First-principles data

In the lab, bulk BiNbO4 (P-1) shows a band gap of 3.36 eV (powder, diffuse reflectance). The (010) surface of BiNbO4 [P2/c, No. 13] (17.2 Å slab) was studied in HSE06@PBE, where its calculated smallest direct gap equals 3.924 eV. When bulk HfSe2 (1T, P-3m1) is measured, the smallest direct gap is 2.02 eV (reflectivity). Within r²SCAN, the (001) surface of HfSe2 [P2_1/c, No. 14] (9.9 Å slab) is found to have a calculated smallest direct gap of 1.371 eV. A rhenium substitutional on molybdenum (Re_Mo) in GeMoSi3W [P4mm, No. 99] (1 out of 4) was studied in LDA, where its density of states within about 0.4 eV of the Fermi level equals 0.167 states/eV per atom. Within PET-OMAD-S (machine-learned potential), AlIn2NSb2 [I-4m2, No. 119] is found to have a formation energy of 0.14 eV per atom.